According to r²SCAN, a CdAsP(001) slab [P4$_1$2$_1$2] has an ionization energy of 4.8 eV. At the r²SCAN level, a SnHfO$_4$(100) slab [Cmmm] shows an ionization energy of 7.7 eV. According to r²SCAN, an Al$_3$MgGeN$_5$(101) slab [C222$_1$] has an ionization energy of 5.4 eV. At the r²SCAN level, the (130) surface of Bi12GeO20 [I-4] shows an ionization energy of 4.9 eV. At the r2SCAN+rVV10 level, a Ga$_2$Cd$_5$Sb$_2$S$_5$(010) slab [Imm2] shows an ionization energy of 4.8 eV. At the r²SCAN level, a cubic titanium dioxide(110) slab [Fm$\bar{3}$m] shows an ionization energy of 6.1 eV. Measurements on TiO2 (P42/mnm) find an ionisation energy of 8.2 eV ((110) face). At the r²SCAN level, a stannite ZnCu$_2$SiTe$_4$(001) slab shows an ionization energy of 4.7 eV. At the r2SCAN+U level, a NiAs$_2$O$_4$(110) slab [P4$_2$/mbc] shows an ionization energy of 6.2 eV.